Relaxed structures from a DFT study of B on Nb's site in Nb2O5 (C2/c)

They can include metastable forms and reference structures, such as a clean host or a free molecule. Learned potentials proposed many of the starting structures, and made any amorphous part.

A periodic cell (BNb19O50, charge +4), relaxed in HSE06 with forces of up to 0.66 eV/Å left:
70
Lattice="6.3972 -7.3394 0.0298 -7.8231 -2.4465 5.3619 -4.9713 -7.3394 -5.4214" pbc="T T T"
O -2.965 -7.525 -4.486
Nb -3.43 -10.974 -4.155
Nb -0.5 -13.561 -4.072
O -5.242 -6.932 -3.807
O -1.759 -10.064 -3.43
B -3.997 -7.576 -3.368
O -1.725 -14.973 -3.331
O -4.227 -8.983 -3.017
O -0.768 -12.434 -2.668
O -7.138 -10.011 -2.562
O -0.835 -7.602 -2.635
O -3.302 -11.667 -2.089
O -3.44 -7.023 -2.108
O 3.149 -9.514 -2.047
Nb -1.318 -10.886 -1.497
Nb -1.59 -6.172 -1.459
O 0.463 -10.331 -1.449
Nb -7.911 -8.456 -1.406
O 0.237 -5.475 -1.442
Nb -4.173 -13.082 -1.311
O -6.031 -12.846 -1.294
Nb 2.027 -6.006 -1.319
O -6.127 -7.949 -1.222
Nb -4.342 -8.685 -1.114
Nb 2.243 -10.785 -0.894
O -2.566 -14.262 -0.718
O -8.89 -11.89 -0.719
O -2.448 -9.455 -0.722
O -2.537 -4.556 -0.747
O 3.996 -7.012 -0.589
O -4.994 -10.189 -0.182
O -4.966 -5.151 -0.201
O 1.428 -2.621 -0.198
O 1.451 -7.508 -0.076
O -1.44 -11.9 0.012
O -7.811 -14.472 0.075
O -8.077 -9.516 0.093
O -1.538 -7.069 0.063
O -1.482 -2.231 0.101
O -10.756 -8.615 0.343
O -3.975 -12.55 0.629
O -3.989 -7.689 0.585
O 2.371 -5.133 0.595
O -3.999 -2.691 0.705
Nb -8.437 -11.027 1.233
Nb -8.423 -5.96 1.205
Nb -2.11 -8.61 1.316
O -10.857 -7.724 1.296
O -6.717 -6.758 1.302
Nb -4.92 -6.115 1.313
O -6.736 -11.721 1.357
O -0.345 -9.192 1.351
Nb -2.03 -3.681 1.414
Nb -4.95 -11.022 1.504
Nb 1.357 -8.279 1.536
O -0.28 -4.263 1.474
O -9.588 -7.531 1.919
O -3.188 -10.105 2.003
O -3.162 -5.188 1.989
O -5.702 -4.568 2.424
O -5.678 -9.542 2.577
O 0.688 -6.943 2.662
O -8.533 -5.068 2.724
O -2.202 -7.564 2.763
O -4.7 -6.984 3.343
O -4.7 -2.081 3.335
Nb -5.686 -3.651 3.912
O -1.075 -10.291 4.022
Nb -2.891 -6.12 4.019
Nb -2.828 -10.933 4.053

A periodic cell (BNb19O50, charge +3, net moment 1 μB), relaxed in HSE06 with forces of up to 0.31 eV/Å left:
70
Lattice="6.3972 -7.3394 0.0298 -7.8231 -2.4465 5.3619 -4.9713 -7.3394 -5.4214" pbc="T T T"
Nb -0.72 -13.476 -4.081
Nb -3.529 -11.004 -4.146
O -5.329 -6.645 -3.679
O -1.722 -14.997 -3.392
O -1.73 -10.066 -3.439
O -4.262 -9.501 -2.897
B -4.414 -6.106 -2.83
O 2.088 -12.087 -2.675
O -0.847 -12.41 -2.635
O -7.149 -10.05 -2.636
O -0.825 -7.636 -2.59
O -3.285 -11.798 -2.132
O -3.536 -6.883 -2.064
O 3.179 -9.485 -2.034
Nb -1.359 -10.844 -1.498
Nb -7.852 -8.543 -1.453
Nb -4.152 -13.255 -1.447
O 0.386 -10.258 -1.355
Nb -4.3 -8.656 -1.356
Nb -1.439 -6.114 -1.406
Nb 2.152 -6.078 -1.362
O 0.327 -5.467 -1.415
O -6.02 -12.888 -1.34
O -6.088 -7.943 -1.326
Nb 2.211 -10.903 -1.232
O -2.525 -14.337 -0.75
O -2.466 -9.411 -0.783
O -8.868 -11.856 -0.709
O 3.985 -7.006 -0.656
O -2.43 -4.561 -0.743
O -4.967 -10.141 -0.191
O 1.468 -7.571 -0.12
O -4.934 -5.154 -0.148
O 1.472 -2.569 -0.136
O -1.479 -11.893 0.025
O -7.844 -14.431 0.062
O -7.907 -9.546 0.067
O -1.484 -7.069 0.068
O -1.438 -2.186 0.086
O -4.011 -12.66 0.589
O -3.949 -7.714 0.631
O 2.427 -5.179 0.638
O -3.951 -2.781 0.621
O -10.337 -9.664 0.74
O -10.368 -8.388 0.81
Nb -8.436 -5.995 1.118
O -6.741 -6.793 1.242
Nb -8.397 -11.055 1.271
Nb -4.882 -11.065 1.342
O -0.359 -9.208 1.3
Nb -2.157 -8.589 1.312
Nb -4.916 -6.194 1.289
O -0.342 -4.33 1.303
Nb -2.136 -3.718 1.309
O -6.704 -11.739 1.378
Nb 1.417 -8.539 1.368
O -9.496 -7.818 1.747
O -3.16 -10.151 1.939
O -3.159 -5.227 1.987
O -5.708 -4.623 2.434
O -5.632 -9.557 2.541
O 0.741 -7.08 2.602
O -8.595 -5.185 2.691
O -2.189 -7.607 2.785
O -4.674 -6.995 3.342
O -4.676 -2.119 3.327
Nb -5.677 -3.671 3.885
Nb -2.835 -10.969 4.015
O -1.067 -10.323 3.985
Nb -2.873 -6.084 4.014

A periodic cell (BNb19O50, charge +2, net moment 2 μB), relaxed in HSE06 with forces of up to 0.22 eV/Å left:
70
Lattice="6.3972 -7.3394 0.0298 -7.8231 -2.4465 5.3619 -4.9713 -7.3394 -5.4214" pbc="T T T"
Nb -0.734 -13.474 -4.069
Nb -3.508 -10.994 -4.15
O -5.353 -6.639 -3.651
O -1.732 -10.069 -3.48
O -1.728 -14.993 -3.362
O -4.244 -9.486 -2.92
B -4.424 -6.081 -2.81
O 2.088 -12.065 -2.682
O -0.881 -7.579 -2.679
O -0.833 -12.407 -2.631
O -7.16 -10.041 -2.629
O -3.27 -11.799 -2.129
O -3.568 -6.876 -2.063
O 3.213 -9.464 -2.019
Nb -1.368 -6.001 -1.473
Nb -4.114 -13.261 -1.419
Nb -1.361 -10.902 -1.421
Nb -7.866 -8.557 -1.427
Nb -4.277 -8.64 -1.371
Nb 2.221 -6.083 -1.354
O -5.982 -12.903 -1.303
O 0.408 -10.245 -1.35
O -6.102 -7.977 -1.299
O 0.4 -5.456 -1.305
Nb 2.208 -10.867 -1.238
O -2.49 -9.422 -0.783
O -2.563 -14.374 -0.692
O -8.847 -11.88 -0.734
O 3.994 -6.983 -0.655
O -2.403 -4.523 -0.694
O -4.982 -10.142 -0.206
O -4.91 -5.153 -0.175
O 1.479 -2.639 -0.202
O 1.494 -7.582 -0.111
O -1.47 -11.922 0.006
O -1.514 -7.088 -0.001
O -7.827 -14.437 0.055
O -8.006 -9.571 0.076
O -1.409 -2.142 0.107
O -10.896 -8.719 0.474
O -3.975 -12.63 0.617
O -10.647 -9.877 0.577
O -3.967 -7.722 0.61
O -3.942 -2.772 0.625
O 2.448 -5.186 0.668
Nb -2.117 -8.513 1.238
Nb -8.362 -11.11 1.277
Nb -4.817 -11.019 1.343
O -0.348 -9.213 1.285
O -6.726 -6.789 1.25
Nb -4.936 -6.2 1.256
Nb -8.526 -6.141 1.293
O -0.328 -4.313 1.332
Nb -2.129 -3.717 1.311
O -6.664 -11.734 1.416
Nb 1.425 -8.54 1.374
O -3.164 -10.089 1.92
O -3.14 -5.211 1.989
O -9.357 -7.548 2.094
O -5.711 -4.623 2.355
O -5.643 -9.538 2.543
O 0.752 -7.082 2.623
O -8.514 -5.031 2.713
O -2.16 -7.574 2.754
O -4.649 -6.988 3.329
O -4.681 -2.149 3.32
Nb -5.652 -3.73 3.837
Nb -2.778 -10.962 4.016
O -1.009 -10.3 4.011
Nb -2.833 -6.102 4

A periodic cell (BNb19O50, charge +1, net moment 1 μB), relaxed in HSE06 with forces of up to 0.38 eV/Å left:
70
Lattice="6.3972 -7.3394 0.0298 -7.8231 -2.4465 5.3619 -4.9713 -7.3394 -5.4214" pbc="T T T"
Nb -0.695 -13.49 -4.054
Nb -3.53 -11.006 -4.141
O -5.357 -6.688 -3.706
O -1.75 -10.067 -3.462
O -1.733 -14.996 -3.371
B -4.112 -6.185 -3.211
O -4.281 -9.51 -2.883
O 2.217 -12.125 -2.817
O -0.827 -12.413 -2.626
O -7.175 -10.037 -2.623
O -0.813 -7.579 -2.633
O -3.274 -11.811 -2.124
O -3.465 -6.924 -2.134
O 3.197 -9.489 -2.028
Nb -1.364 -6.026 -1.458
Nb -4.122 -13.279 -1.422
Nb 2.224 -10.999 -1.361
Nb -1.365 -10.895 -1.429
O 0.428 -10.312 -1.403
Nb -4.264 -8.575 -1.39
Nb -7.876 -8.539 -1.417
O -5.996 -12.898 -1.298
O -6.102 -7.962 -1.311
Nb 2.214 -6.07 -1.338
O 0.403 -5.443 -1.298
O -2.487 -9.41 -0.776
O -2.558 -14.356 -0.685
O -8.849 -11.866 -0.718
O 3.977 -6.98 -0.653
O -2.418 -4.536 -0.713
O -4.967 -10.109 -0.186
O -4.906 -5.147 -0.188
O 1.457 -2.628 -0.178
O 1.484 -7.578 -0.114
O -1.47 -11.905 0.008
O -1.516 -7.08 0.018
O -7.839 -14.432 0.062
O -7.989 -9.537 0.086
O -1.429 -2.142 0.1
O -3.983 -12.616 0.627
O -3.971 -7.682 0.625
O -3.944 -2.768 0.608
O -10.619 -10.001 0.658
O 2.428 -5.175 0.663
O -11.065 -8.788 0.819
Nb -8.43 -11.078 1.279
Nb -4.867 -11.013 1.334
O -0.354 -9.2 1.282
Nb 1.445 -8.578 1.346
Nb -2.138 -8.526 1.262
O -6.719 -6.746 1.256
Nb -4.937 -6.156 1.285
Nb -8.538 -6.122 1.291
O -0.358 -4.305 1.316
Nb -2.161 -3.691 1.306
O -6.714 -11.703 1.371
O -3.18 -10.082 1.933
O -3.14 -5.203 1.994
O -9.303 -7.548 2.102
O -5.67 -4.599 2.455
O -5.645 -9.535 2.558
O 0.752 -7.074 2.619
O -8.517 -5.021 2.717
O -2.165 -7.568 2.762
O -4.646 -6.983 3.335
O -4.685 -2.107 3.33
Nb -5.688 -3.637 3.925
Nb -2.823 -10.962 4.004
O -1.06 -10.269 4.004
Nb -2.852 -6.078 4.017

A periodic cell (BNb19O50), relaxed in HSE06 with forces of up to 0.32 eV/Å left:
70
Lattice="6.3972 -7.3394 0.0298 -7.8231 -2.4465 5.3619 -4.9713 -7.3394 -5.4214" pbc="T T T"
Nb -0.646 -13.509 -4.053
Nb -3.544 -11.022 -4.149
O -5.323 -6.716 -3.746
O -1.776 -10.079 -3.458
O -1.728 -14.994 -3.38
B -3.992 -6.257 -3.368
O 2.276 -12.173 -2.88
O -4.292 -9.52 -2.876
O -0.81 -12.425 -2.624
O -7.178 -10.027 -2.616
O -0.813 -7.577 -2.599
O -3.422 -6.951 -2.163
O -3.278 -11.824 -2.115
O 3.177 -9.515 -2.049
Nb -4.13 -13.284 -1.406
Nb 2.225 -11.067 -1.426
Nb -1.362 -10.894 -1.445
O 0.44 -10.342 -1.442
Nb -4.256 -8.554 -1.403
Nb -7.867 -8.515 -1.417
Nb -1.371 -6.035 -1.432
O -6 -12.89 -1.293
O -6.09 -7.934 -1.329
Nb 2.21 -6.07 -1.315
O 0.403 -5.45 -1.264
O -2.483 -9.403 -0.786
O -2.54 -14.323 -0.676
O -8.849 -11.882 -0.727
O -2.44 -4.542 -0.709
O 3.966 -6.978 -0.646
O -4.966 -10.083 -0.181
O -4.912 -5.138 -0.189
O 1.423 -2.691 -0.203
O 1.475 -7.583 -0.105
O -1.463 -11.88 0.006
O -1.528 -7.072 0.044
O -7.839 -14.438 0.071
O -7.942 -9.486 0.086
O -1.453 -2.15 0.08
O -3.999 -12.608 0.633
O -10.484 -10.176 0.63
O -3.979 -7.655 0.639
O -3.955 -2.766 0.623
O 2.43 -5.186 0.674
O -10.913 -8.825 0.83
O -6.781 -11.633 1.306
Nb -8.574 -11.007 1.262
Nb -4.966 -11.02 1.322
O -0.366 -9.196 1.29
Nb 1.44 -8.593 1.348
Nb -2.169 -8.542 1.284
O -6.72 -6.717 1.259
Nb -8.545 -6.099 1.284
Nb -4.948 -6.117 1.316
O -0.382 -4.307 1.324
Nb -2.177 -3.672 1.31
O -3.212 -10.067 1.946
O -3.136 -5.199 2
O -9.24 -7.492 2.17
O -5.643 -4.597 2.53
O -5.662 -9.537 2.576
O 0.751 -7.077 2.634
O -8.509 -4.974 2.702
O -2.17 -7.569 2.772
O -4.645 -6.991 3.346
O -4.69 -2.089 3.35
Nb -2.852 -10.964 3.982
O -1.094 -10.245 4.015
Nb -2.859 -6.069 4.033
Nb -5.724 -3.581 4

A periodic cell (BNb19O50, charge -1, net moment 1 μB), relaxed in HSE06 with forces of up to 0.49 eV/Å left:
70
Lattice="6.3972 -7.3394 0.0298 -7.8231 -2.4465 5.3619 -4.9713 -7.3394 -5.4214" pbc="T T T"
O -5.216 -6.767 -4.266
Nb -0.646 -13.492 -4.088
Nb -3.51 -11.018 -4.075
O -1.68 -14.991 -3.36
O -1.728 -10.106 -3.427
O 2.115 -11.84 -2.82
O -4.19 -9.526 -2.844
O -0.699 -12.483 -2.62
O -7.114 -10.053 -2.567
O -0.794 -7.603 -2.615
O -3.258 -11.92 -2.047
O 3.205 -9.415 -1.983
O -3.235 -7.039 -1.829
Nb 2.184 -11.017 -1.355
Nb -1.386 -10.947 -1.377
Nb -7.827 -8.533 -1.403
Nb -4.206 -8.523 -1.354
O -6.061 -7.904 -1.353
Nb -1.519 -6.093 -1.411
Nb -4.17 -13.39 -1.332
O -6.015 -12.872 -1.291
O 0.352 -10.299 -1.312
Nb 2.133 -6.066 -1.3
O 0.361 -5.501 -1.283
O -2.505 -14.374 -0.659
O -8.856 -11.853 -0.699
O -2.445 -9.458 -0.682
O 3.976 -6.982 -0.65
O -2.428 -4.541 -0.661
O 1.462 -2.709 -0.151
O -5.038 -15.236 -0.068
O -4.951 -10.075 -0.127
O 1.502 -7.598 -0.088
O -4.919 -5.166 -0.139
O -7.87 -14.382 0.086
O -1.436 -11.97 0.058
O -7.94 -9.525 0.098
O -1.437 -7.068 0.145
O -1.432 -2.16 0.143
O -10.755 -9.959 0.511
B -11.775 -9.043 0.575
O -3.964 -12.598 0.681
O -3.96 -7.691 0.707
O 2.477 -5.219 0.718
O -3.914 -2.743 0.761
Nb -8.469 -11.061 1.288
Nb -2.115 -8.54 1.312
O -6.726 -6.787 1.311
Nb -8.566 -6.168 1.346
Nb -4.963 -6.163 1.34
Nb -2.145 -3.693 1.347
O -6.746 -11.672 1.38
Nb -4.878 -11.008 1.377
O -0.336 -9.226 1.355
Nb 1.464 -8.593 1.392
O -0.342 -4.314 1.363
O -3.171 -10.095 1.972
O -3.127 -5.21 2.027
O -9.346 -7.594 2.129
O -5.647 -4.626 2.533
O -5.66 -9.521 2.581
O 0.763 -7.092 2.642
O -2.168 -7.586 2.821
O -8.535 -5.081 2.77
O -4.658 -6.98 3.382
O -4.652 -2.112 3.352
O -1.089 -10.323 3.939
Nb -2.895 -10.986 4.031
Nb -2.88 -6.063 4.022
Nb -5.705 -3.611 3.998

A periodic cell (BNb19O50, charge -2), relaxed in HSE06 with forces of up to 0.72 eV/Å left:
70
Lattice="6.3972 -7.3394 0.0298 -7.8231 -2.4465 5.3619 -4.9713 -7.3394 -5.4214" pbc="T T T"
B 2.068 -12.692 -4.217
O 1.177 -13.731 -4.127
Nb -0.721 -13.481 -4.1
Nb -3.522 -11.045 -4.048
O -1.673 -15.016 -3.426
O -1.713 -10.153 -3.425
O 2.172 -11.914 -3.019
O -4.182 -9.535 -2.861
O -7.122 -10.039 -2.669
O -0.756 -12.511 -2.601
O -0.725 -7.627 -2.594
O -3.237 -11.946 -1.994
O 3.171 -9.478 -2.008
O -3.193 -7.046 -1.869
O -6.001 -12.772 -1.412
Nb -1.461 -11.009 -1.388
Nb 2.177 -11.014 -1.407
O 0.408 -10.395 -1.423
Nb -7.798 -8.53 -1.415
Nb -4.208 -8.503 -1.379
O -6.017 -7.865 -1.446
Nb -1.463 -6.132 -1.427
Nb 2.171 -6.067 -1.333
O 0.402 -5.492 -1.317
Nb -4.258 -13.512 -1.248
O -8.749 -11.916 -0.834
O -2.432 -14.374 -0.653
O -2.413 -9.464 -0.713
O 3.995 -6.996 -0.681
O -2.433 -4.554 -0.747
O -4.892 -5.164 -0.204
O -4.916 -10.019 -0.147
O 1.498 -7.601 -0.098
O 1.481 -2.772 -0.138
O -5.076 -14.811 0.043
O -7.752 -9.51 0.05
O -7.898 -14.346 0.06
O -1.37 -11.94 0.094
O -1.406 -7.06 0.126
O -1.435 -2.158 0.086
O -10.157 -10.324 0.464
O -3.95 -2.789 0.604
O -3.885 -12.525 0.683
O -3.926 -7.67 0.688
O 2.474 -5.244 0.698
O -6.714 -11.68 1.237
Nb -8.607 -11.037 1.251
Nb -4.974 -11.027 1.322
O -0.328 -9.234 1.31
Nb -2.153 -8.568 1.293
O -6.702 -6.774 1.283
Nb -8.545 -6.164 1.323
Nb -4.959 -6.097 1.34
O -0.35 -4.332 1.316
Nb -2.142 -3.698 1.271
Nb 1.452 -8.615 1.362
O -3.092 -5.228 1.943
O -3.133 -10.089 2
O -9.306 -7.595 2.097
O -5.642 -9.552 2.567
O -5.567 -4.652 2.562
O 0.781 -7.143 2.662
O -2.108 -7.615 2.793
O -8.505 -5.075 2.771
O -4.629 -7.023 3.327
O -4.614 -2.116 3.331
Nb -2.819 -10.965 3.979
O -1.031 -10.318 4.046
Nb -2.829 -6.072 3.969
Nb -5.633 -3.589 4.091

A periodic cell (BNb19O50, charge -1, net moment 1 μB), relaxed in HSE06 with forces of up to 0.37 eV/Å left:
70
Lattice="6.3972 -7.3394 0.0298 -7.8231 -2.4465 5.3619 -4.9713 -7.3394 -5.4214" pbc="T T T"
O 1.124 -13.827 -4.062
Nb -0.793 -13.467 -4.099
Nb -3.521 -10.977 -4.097
B 1.987 -12.794 -3.983
O -1.692 -15.005 -3.419
O -1.709 -10.142 -3.435
O 2.123 -11.963 -2.902
O -4.183 -9.502 -2.902
O -7.111 -10.026 -2.661
O -0.774 -12.479 -2.607
O -0.733 -7.62 -2.602
O -3.247 -11.889 -2.067
O 3.179 -9.486 -2.028
O -3.199 -7.034 -1.871
Nb -4.138 -13.353 -1.362
O -5.96 -12.847 -1.365
Nb -1.364 -10.936 -1.401
O 0.443 -10.33 -1.375
Nb -7.784 -8.528 -1.427
Nb -4.201 -8.497 -1.39
O -6.014 -7.861 -1.428
Nb -1.452 -6.137 -1.426
Nb 2.173 -6.08 -1.355
Nb 2.229 -10.972 -1.309
O 0.408 -5.493 -1.328
O -8.739 -11.923 -0.843
O -2.473 -14.368 -0.682
O -2.407 -9.451 -0.744
O 3.991 -7.004 -0.687
O -2.424 -4.546 -0.726
O -4.899 -10.055 -0.173
O -4.896 -5.155 -0.175
O 1.467 -2.756 -0.205
O 1.5 -7.597 -0.104
O -1.424 -11.938 0.041
O -7.756 -9.497 0.046
O -7.87 -14.373 0.066
O -1.401 -7.058 0.123
O -1.424 -2.164 0.069
O -5.069 -14.944 0.272
O -10.169 -10.316 0.45
O -3.95 -12.623 0.641
O -3.938 -2.784 0.601
O -3.925 -7.681 0.679
O 2.469 -5.223 0.682
O -6.723 -11.679 1.227
Nb -8.618 -11.007 1.23
Nb -4.993 -11.037 1.309
O -0.337 -9.242 1.293
Nb -2.176 -8.571 1.293
O -6.706 -6.775 1.269
Nb -8.544 -6.17 1.31
Nb -4.96 -6.106 1.349
O -0.331 -4.326 1.325
Nb -2.119 -3.704 1.285
Nb 1.42 -8.601 1.361
O -3.139 -10.1 1.979
O -3.07 -5.228 1.952
O -9.319 -7.58 2.098
O -5.649 -9.561 2.539
O -5.565 -4.644 2.543
O 0.78 -7.127 2.641
O -8.506 -5.049 2.732
O -2.104 -7.629 2.798
O -4.62 -7.03 3.326
O -4.615 -2.103 3.312
Nb -2.796 -10.955 3.975
O -1.018 -10.286 4.04
Nb -2.814 -6.088 3.983
Nb -5.622 -3.575 4.056

A periodic cell (BNb19O50, charge +4), relaxed in DD-RSH-CAM with forces of up to 0.44 eV/Å left:
70
Lattice="6.3972 -7.3394 0.0298 -7.8231 -2.4465 5.3619 -4.9713 -7.3394 -5.4214" pbc="T T T"
O -2.975 -7.491 -4.452
Nb -0.495 -13.567 -4.073
Nb -3.428 -10.966 -4.149
O -5.24 -6.911 -3.785
O -1.761 -10.062 -3.42
O -1.72 -14.971 -3.316
B -4 -7.555 -3.343
O -4.221 -8.958 -3.002
O -0.796 -12.431 -2.691
O -7.159 -10.005 -2.58
O -0.858 -7.603 -2.648
O -3.314 -11.67 -2.095
O 3.147 -9.518 -2.051
O -3.449 -7.018 -2.091
Nb -1.323 -10.897 -1.511
Nb -1.593 -6.179 -1.472
O 0.236 -5.508 -1.454
O 0.46 -10.372 -1.448
Nb -7.924 -8.467 -1.409
Nb -4.17 -13.088 -1.313
O -6.026 -12.888 -1.296
Nb 2.022 -6.014 -1.313
O -6.138 -7.999 -1.208
Nb -4.34 -8.683 -1.109
Nb 2.246 -10.785 -0.898
O -2.549 -4.565 -0.767
O -2.571 -14.272 -0.715
O -8.882 -11.906 -0.712
O -2.457 -9.462 -0.72
O 4.023 -7.029 -0.569
O -4.974 -10.185 -0.163
O -4.952 -5.133 -0.17
O 1.447 -2.587 -0.163
O 1.478 -7.497 -0.061
O -1.459 -11.916 -0.019
O -1.555 -7.075 0.041
O -7.829 -14.485 0.065
O -8.115 -9.53 0.078
O -1.494 -2.249 0.076
O -10.758 -8.637 0.371
O -3.975 -12.545 0.616
O -3.994 -7.678 0.576
O 2.349 -5.113 0.576
O -3.996 -2.687 0.69
Nb -8.435 -11.026 1.231
Nb -8.423 -5.958 1.192
O -0.347 -9.151 1.349
Nb -2.113 -8.599 1.302
O -10.82 -7.719 1.315
O -6.712 -6.718 1.301
Nb -4.909 -6.109 1.321
O -6.732 -11.675 1.361
Nb -2.039 -3.67 1.409
Nb -4.933 -11.012 1.504
Nb 1.364 -8.278 1.54
O -0.284 -4.214 1.477
O -9.564 -7.542 1.904
O -3.185 -10.093 2.005
O -3.158 -5.179 1.991
O -5.686 -4.58 2.449
O -5.655 -9.546 2.598
O -2.218 -7.556 2.737
O 0.716 -6.947 2.666
O -8.549 -5.059 2.694
O -4.695 -6.994 3.342
O -4.702 -2.087 3.32
Nb -5.674 -3.658 3.917
Nb -2.823 -10.945 4.047
O -1.067 -10.331 4.018
Nb -2.892 -6.138 4.018

A periodic cell (BNb19O50, charge +3, net moment 1 μB), relaxed in DD-RSH-CAM with forces of up to 0.30 eV/Å left:
70
Lattice="6.3972 -7.3394 0.0298 -7.8231 -2.4465 5.3619 -4.9713 -7.3394 -5.4214" pbc="T T T"
Nb -0.731 -13.467 -4.08
Nb -3.524 -10.994 -4.135
O -5.364 -6.637 -3.644
O -1.73 -14.985 -3.384
O -1.718 -10.057 -3.427
O -4.246 -9.517 -2.871
B -4.441 -6.11 -2.799
O -0.866 -12.398 -2.652
O -7.17 -10.041 -2.664
O 2.067 -12.103 -2.64
O -0.836 -7.626 -2.614
O -3.294 -11.81 -2.143
O -3.571 -6.898 -2.057
O 3.181 -9.501 -2.046
Nb -4.147 -13.264 -1.45
Nb -1.355 -10.841 -1.508
Nb -7.866 -8.556 -1.465
O 0.387 -10.281 -1.354
Nb -1.425 -6.111 -1.42
Nb 2.167 -6.089 -1.354
O 0.335 -5.498 -1.409
O -6.012 -12.932 -1.336
Nb -4.3 -8.66 -1.349
O -6.101 -7.995 -1.327
Nb 2.217 -10.902 -1.222
O -2.469 -9.428 -0.778
O -2.531 -14.345 -0.747
O -8.854 -11.879 -0.711
O -2.427 -4.567 -0.747
O 3.991 -7.02 -0.647
O -4.96 -10.13 -0.166
O 1.488 -7.567 -0.104
O -4.91 -5.146 -0.121
O 1.497 -2.536 -0.098
O -7.853 -14.45 0.044
O -1.484 -11.903 -0.001
O -7.94 -9.56 0.046
O -1.506 -7.081 0.03
O -1.449 -2.2 0.058
O -4.004 -12.638 0.572
O -3.95 -7.713 0.623
O 2.421 -5.164 0.637
O -3.954 -2.777 0.609
O -10.337 -9.595 0.748
O -10.373 -8.341 0.855
Nb -8.422 -5.985 1.1
O -6.726 -6.761 1.238
Nb -8.389 -11.051 1.262
Nb -4.862 -11.062 1.346
O -0.362 -9.172 1.293
Nb -2.162 -8.581 1.295
Nb -4.9 -6.191 1.296
O -0.34 -4.29 1.299
Nb -2.138 -3.711 1.297
O -6.699 -11.699 1.382
Nb 1.416 -8.531 1.372
O -9.493 -7.785 1.761
O -3.16 -10.141 1.941
O -3.149 -5.219 1.991
O -5.69 -4.644 2.458
O -5.613 -9.563 2.566
O 0.756 -7.087 2.607
O -8.603 -5.174 2.659
O -2.201 -7.601 2.755
O -4.666 -7.009 3.34
O -4.683 -2.135 3.32
Nb -5.67 -3.689 3.891
Nb -2.838 -10.979 4.005
O -1.066 -10.369 3.972
Nb -2.865 -6.102 4.009

A periodic cell (BNb19O50, charge +2, net moment 2 μB), relaxed in DD-RSH-CAM with forces of up to 0.22 eV/Å left:
70
Lattice="6.3972 -7.3394 0.0298 -7.8231 -2.4465 5.3619 -4.9713 -7.3394 -5.4214" pbc="T T T"
Nb -0.745 -13.462 -4.07
Nb -3.501 -10.984 -4.138
O -5.38 -6.619 -3.628
O -1.725 -10.058 -3.474
O -1.732 -14.979 -3.355
O -4.228 -9.498 -2.896
B -4.45 -6.085 -2.785
O -7.18 -10.031 -2.656
O -0.9 -7.566 -2.706
O -0.851 -12.391 -2.648
O 2.079 -12.081 -2.647
O -3.274 -11.807 -2.134
O -3.603 -6.891 -2.058
O 3.213 -9.478 -2.028
Nb -1.36 -6.001 -1.485
Nb -4.106 -13.265 -1.42
Nb -1.36 -10.901 -1.429
Nb -7.877 -8.568 -1.439
Nb -4.281 -8.648 -1.36
O -5.975 -12.945 -1.3
O 0.411 -10.274 -1.348
O -6.113 -8.022 -1.299
Nb 2.234 -6.09 -1.344
O 0.404 -5.493 -1.306
Nb 2.213 -10.871 -1.227
O -2.491 -9.432 -0.775
O -2.567 -14.38 -0.689
O -8.836 -11.898 -0.735
O -2.399 -4.53 -0.692
O 3.998 -6.993 -0.648
O -4.969 -10.135 -0.183
O 1.499 -2.623 -0.175
O 1.516 -7.575 -0.094
O -4.891 -5.142 -0.147
O -7.84 -14.45 0.038
O -1.476 -11.926 -0.018
O -1.532 -7.094 -0.031
O -8.033 -9.582 0.052
O -1.42 -2.152 0.081
O -10.891 -8.738 0.503
O -3.965 -12.614 0.607
O -10.661 -9.886 0.575
O -3.971 -7.714 0.604
O -3.944 -2.764 0.615
O 2.443 -5.173 0.664
Nb -2.123 -8.504 1.22
O -6.719 -6.752 1.244
Nb -8.362 -11.102 1.268
O -0.349 -9.169 1.28
Nb -4.927 -6.195 1.264
Nb -8.521 -6.126 1.283
O -0.327 -4.273 1.327
Nb -2.131 -3.712 1.3
O -6.664 -11.691 1.417
Nb -4.805 -11.015 1.352
Nb 1.428 -8.53 1.379
O -3.164 -10.076 1.92
O -3.13 -5.202 1.995
O -9.334 -7.522 2.104
O -5.69 -4.639 2.384
O -5.619 -9.544 2.567
O 0.77 -7.083 2.63
O -2.174 -7.565 2.726
O -8.523 -5.01 2.684
O -4.644 -7 3.327
O -4.687 -2.159 3.313
Nb -5.643 -3.739 3.849
Nb -2.78 -10.968 4.007
O -1.007 -10.339 4.006
Nb -2.828 -6.117 3.991
